First-principles data

| crystal | space group | system | method | remark | result | lab value |
|---|---|---|---|---|---|---|
| CaInCl3 | R3m | - | PBEsol | without LO-TO splitting | highest zone-center phonon 266 cm⁻¹ | - |
| monoclinic HfTaNbWC4 | Cm, monoclinic | -0.5% uniaxial deformation along [001] | PBEsol | - | calculated band gap 0.0 eV | - |
| rhombohedral SrLa2TiO6 | R-3, rhombohedral | in the SrLa2SnO6 lattice | HSE06 | - | elastic constant C33 158.5 GPa; elastic constant C44 37.97 GPa; Poisson's ratio (Hill average) 0.234; longitudinal speed of sound in a polycrystal 5.177 km/s; transverse speed of sound in a polycrystal 3.049 km/s; elastic Debye temperature 401.9 K | - |
| orthorhombic Hf3Pt | Cmcm, orthorhombic | - | N12 | - | density of states within about 0.2 eV of the Fermi level 1.127 states/eV per atom | - |
| orthorhombic Fe3Co3Pt2 | Pmm2, orthorhombic | - | PBEsol | - | volume 12 Å³ per atom | - |
| rhombohedral Cd4S3 | R-3m, rhombohedral | - | HSE06 | - | calculated band gap 0.0 eV | - |
| monoclinic ordered Zr0.25Ti0.75O2 | Pm, monoclinic | - | r2SCAN | - | volume 12 Å³ per atom | - |
| hexagonal Fe3Sn | P63/mmc, hexagonal | +1% uniaxial deformation along [1-100] | HISS | - | calculated band gap 0.0 eV | - |
| trigonal CoAu2Ga2 | P3m1, trigonal | - | OFR2 | - | volume 16 Å³ per atom | - |
| orthorhombic Ru3RhAl4 | Cmmm, orthorhombic | - | r2SCAN | - | volume 13 Å³ per atom | - |
| tetragonal Pt8Sn | I4/mmm, tetragonal | - | LDA | - | density of states within about 0.2 eV of the Fermi level 1.028 states/eV per atom | - |
| PbSnO3 | Fd-3m | - | HSE06 | - | density of states within about 0.4 eV of the Fermi level 0.405 states/eV per atom | - |
| K2TlPO4 | Imm2 | +1.5% biaxial strain in the (001) plane | HLE17 | - | electron effective mass 1.06 electron masses | - |
| monoclinic C2HgN2Se2 | P21/c, monoclinic | - | HSEsol | - | calculated band gap 3.2 eV | - |
| rhombohedral Mg2RuFeO6 | R3, rhombohedral | 100% unlike-species pairs, R3 ordering | r2SCAN | doubtful: the run may have ended in a false, metastable or unconverged electronic or spin state | volume 10 Å³ per atom | - |
| hcp Ar | P63/mmc | - | r2SCAN+rVV10 | - | electron effective mass 0.54 electron masses | Ar (solid, Fm-3m): electron mass = 0.5 m_e (from Wannier series of Xe impurity, impurity exciton spectra) |
| trigonal ordered Cd0.75Zn0.25Se0.25Te0.75 | P3m1, trigonal | - | r2SCAN | - | lattice constant a 4.478 Å; lattice constant c 14.75 Å; density 5.603 g/cm³; mean distance to the nearest neighbour 2.706 Å | - |
| monoclinic V5S8 (pentavanadium octasulfide) | C2/m, monoclinic | (100) in-plane biaxial strain of +1.5% | r2SCAN | - | lattice constant a 11.32 Å; lattice constant b 7.031 Å; lattice constant c 8.124 Å; density 3.647 g/cm³; mean distance to the nearest neighbour 2.373 Å; shortest distance from S to its first shell of neighbours 2.293 Å | V5S8 (C2/m): b = 6.65 Å (powder X-ray diffraction, on the paper's own axes); unstrained V5S8 (C2/m): density = 3.9 g/cm³ (single crystal, F2/m setting, measured density) |
| orthorhombic TaV2 | Cmmm, orthorhombic | +1.6% [100] uniaxial strain, lateral dimensions fixed | PBEsol+DMFT | - | largest lasting moment of a d shell in the paramagnet 0.473 μB; largest instantaneous moment of a d shell 1.934 μB; mass enhancement of the quasiparticles 1.323 | - |
| rhombohedral Pd3TeSe5 | R3, rhombohedral | - | HSE06 | - | calculated band gap 0.0 eV | - |
| monoclinic FeZn6Ga6 | C2/m, monoclinic | - | r2SCAN | - | density of states within about 0.4 eV of the Fermi level 0.375 states/eV per atom; spin polarisation near the Fermi level -23.69 %; largest spin moment on one atom 1.956 μB | - |
| orthorhombic AgSbTe2 (silver antimony telluride) | Cmmm, orthorhombic | - | RPA@r2SCAN | doubtful: it includes the strain energy of another functional's geometry | formation energy 0.0 eV per atom | AgSbTe2 (Fm-3m): formation enthalpy = -44.5 kJ/mol (298 K, EMF) |
| tetragonal W3Si2 | P4/mbm, tetragonal | - | PBEsol | - | density of states within about 0.2 eV of the Fermi level 0.497 states/eV per atom | - |
| tetragonal K2MnCl4Br2 | I4/mmm, tetragonal | +1.2% uniaxial deformation along [001] | GW (G₀W₀@r2SCAN) | - | calculated band gap 2.8 eV | - |
| rhombohedral TiTaCo3Ir | R3m, rhombohedral | - | PET-OMat-S (machine-learned potential) | - | volume 13 Å³ per atom | - |
| orthorhombic Cd2YPt | Cmcm, orthorhombic | - | PET-OMat-S (machine-learned potential) | without LO-TO splitting | highest zone-center phonon 154 cm⁻¹ | - |
| PbSiCSn | Pmm2 | on the lattice of GeSiCSn | HSE06 | - | calculated band gap 0.0 eV | - |
| monoclinic MnCoPt6Ni6 | Cm, monoclinic | - | PBEsol | - | density of states within about 0.4 eV of the Fermi level 1.307 states/eV per atom; spin polarisation near the Fermi level -38.91 %; largest spin moment on one atom 3.281 μB | - |
| tetragonal VCrMoMn | P42/mmc, tetragonal | - | SevenNet-l3i5 (machine-learned potential) | - | volume 13 Å³ per atom | - |
| trigonal Hf3Ta2SbN6 | P3m1, trigonal | - | HSE06 | - | density of states within about 0.4 eV of the Fermi level 0.117 states/eV per atom | - |
| Mo7RhNi2 | P3m1 | - | PET-OMat-S (machine-learned potential) | - | formation energy 0.2 eV per atom | - |
| rhombohedral Co2NiPt2 | R3m, rhombohedral | in the Co2NiAl2 lattice | PBEsol | - | elastic constant C44 25.18 GPa; largest spin moment on one atom 1.790 μB | - |